DFT (r2SCAN) run on PtAl4Si (space group R-3m), (10-10) surface, 6.1 Å film finished: mean distance to the nearest neighbour = 2.490 Å, distance between the film's outermost nuclei = 4.761 Å, shortest distance between two atoms = 2.445 Å
DFT (r2SCAN) run on Ag3PSe4 (space group I-42m), point defect Zn_Ag (site 1 of 2), 1 of 12 replaced finished: lattice constant a = 5.876 Å, lattice constant c = 11.59 Å, mean distance from the doped site to its 4 nearest neighbours = 2.521 Å, change in volume per atom = -0.388 %
DFT (LDA) run on RbHg (space group P-1) (remark: doubtful: it includes the strain energy of another functional's geometry) finished: energy of formation = -0.2 eV per atom
MACE-MPA-0 (machine-learned potential) run on YLu3Ni16Cd4 (space group P-43m) finished: transverse speed of sound in a polycrystal = 2.397 km/s, elastic Debye temperature = 329.1 K
DFT (PBEsol) run on MoAl5 (space group P6322), point defect Mn_Al (site 1 of 3), 1 of 30 replaced finished: lattice constant a = 4.882 Å, lattice constant c = 8.771 Å, mean distance from the doped site to its 12 nearest neighbours = 2.766 Å, change in volume per atom = -0.431 %
MACE-MPA-0 (machine-learned potential) run on Al4Co4Ni4Cu3Ag (space group Immm) finished: bulk modulus = 161 GPa
DFT (r2SCAN) run on vanadium monoboride(001) surface (space group Pnma), 6.4 Å thin film finished: surface energy = 4.2 J/m²
HISS run on Pb2SeTe(100) surface (space group Pmn21), 6.8 Å thin film finished: calculated smallest direct gap = 1.482 eV [experiment: bulk PbSe0.5Te0.5 (alloy, Fm-3m): band gap 0.3 eV (300 K, optical gap)]
hybrid DFT (HSE06) run on InMnF3(100) surface (space group C2/m), 16.2 Å thin film (remark: not the ground state) finished: net moment = 1.0 μB per atom
DFT (PBEsol) run on MnCo8 (space group I4/mmm) finished: density of states within about 0.2 eV of the Fermi level = 1.224 states/eV per atom, spin polarisation near the Fermi level = -38.48 %, shear modulus (Hill average) = 98.30 GPa, Young's modulus (Hill average) = 251.9 GPa, elastic constant C11 = 351.1 GPa, elastic constant C12 = 71.60 GPa
PET-OMat-S (machine-learned potential) run on PtCu6Zn (space group P4/mmm), neutral point defect V_Cu (site 2 of 2), 32-atom supercell, referenced to the pure elements finished: defect formation energy = 1.0 eV
mBEEF run on TiCoAl(001) surface (space group Cmcm), 10.0 Å thin film (remark: doubtful: it includes the strain energy of another functional's geometry) finished: surface energy = 2.2 J/m²
DFT (LDA) run on InGeS3 (space group P-31m) finished: hole mass (harmonic mean over directions) = 1.275 m_e
DFT (r2SCAN) run on Ta6RhPt5 (space group Immm) finished: density of states within about 0.4 eV of the Fermi level = 0.545 states/eV per atom
DFT (r2SCAN) run on W6Mo (space group I4/mmm), (100) surface, 4.7 Å film (remark: doubtful: the cells may differ in a second way, such as a distortion that only some of them made, so their differences needn't come from the stated change) finished: density of states within about 0.2 eV of the Fermi level = 1.153 states/eV per atom
DFT (PBEsol) run on cesium tetrabromogallate(100) surface (space group Pnma), 12.2 Å thin film finished: calculated smallest direct gap = 3.367 eV
DFT (PBEsol) run on K2Na3LiNi2O4 (space group C222) finished: bulk modulus = 45 GPa
MS-PBEl run on Cu2HgSiSSe3(010) surface (space group Cm), 12.0 Å thin film finished: electron affinity = 4.6 eV
r2SCAN+D3(BJ)-ATM run on HfTaVC2(11-20) surface (space group R3m), 4.7 Å thin film finished: density of states within about 0.2 eV of the Fermi level = 0.544 states/eV per atom
PET-OMat-S (machine-learned potential) run on Cd2HgS3 (space group P63mc), neutral point defect V_Cd (site 2 of 2), 36-atom supercell, referenced to the pure elements finished: defect formation energy = 3.6 eV
hybrid DFT (HSE06) run on CaMn2As2 (space group P-3m1), point defect Se_As, 1 of 12 replaced finished: calculated gap between filled and empty levels = 0.000 eV
hybrid DFT (HSE06) run on Au3Al2 (space group R-3m) finished: density of states within about 0.4 eV of the Fermi level = 0.279 states/eV per atom
r2SCAN+SOC run on Pd5CdP (space group P4/mmm), point defect Se_P, 1 of 4 replaced finished: substitution energy = 1.2 eV
DFT (PBEsol) run on HCrO2 (space group Cc), neutral point defect V_O (site 2 of 2), 32 atoms/cell (remark: doubtful: it relaxed to a cell whose proportions differ from the given one's by over 8%) finished: net spin moment of the cell = 0.000 μB, largest spin moment on one atom = 2.611 μB
PET-OMAD-S (machine-learned potential) run on Pd2AgCuIn(11-20) surface (space group R3m), 8.7 Å thin film (remark: doubtful: the cells may differ in a second way, such as a distortion that only some of them made, so their differences needn't come from the stated change) finished: surface energy = 0.8 J/m²
r2SCAN+SOC run on Ba2Au3Ga4Ge (space group C222), point defect Cd_Ga (site 2 of 3), 1 of 12 replaced finished: density of states within about 0.4 eV of the Fermi level = 0.468 states/eV per atom
hybrid DFT (HSE06) run on hafnium(IV) nitride(001) surface (space group C2/m), 16.2 Å thin film finished: calculated band gap = 2.0 eV [experiment: bulk Hf3N4 (I-43d): band gap 1.8 eV (at an unstated temperature, by x-ray absorption and emission)]
HISS run on HfZrSnS2Te3Se (space group Cm) finished: calculated band gap = 0.0 eV
PBEsol+DMFT run on SrCuCo2F8 (space group Cmmm), (010) surface, 7.2 Å film finished: largest lasting moment of a d shell in the paramagnet = 2.927 μB, largest instantaneous moment of a d shell = 2.939 μB
HSE03 run on Cd5SeTe4(100) surface (space group I-4m2), 9.1 Å thin film finished: ionization potential = 5.7 eV
DFT (r2SCAN) run on K2PtSe2 (space group C2/m) finished: volume = 27 Å³ per atom
DFT (PBEsol) run on Ta2Nb3Ni (space group R-3m) finished: volume = 17 Å³ per atom